Calculated properties

[PBE+D3(BJ)] tellurium-I, +1.2% uniaxial deformation along [0001]: volume = 32.1 A^3/atom; vs lab value: unstrained Te (P3121): volume = 33.99 Å³/atom (diffraction)
[MACE-MPA-0 (machine-learned potential)] NbTiO₄ (No. 29): heat of formation = -2.90 eV atom⁻¹
[DFT (PBEsol)] SnHfPb₂O₆ (No. 87), -0.8% biaxial strain parallel to (100): volume = 13.4 A^3/atom
[MEAM (force field)] AlN (Fm-3m), -2% biaxial strain in the (001) plane: total energy per atom referenced to zero strain = 12.41 meV/atom, mean in-plane stress σ∥ (positive = tensile) = -12.21 GPa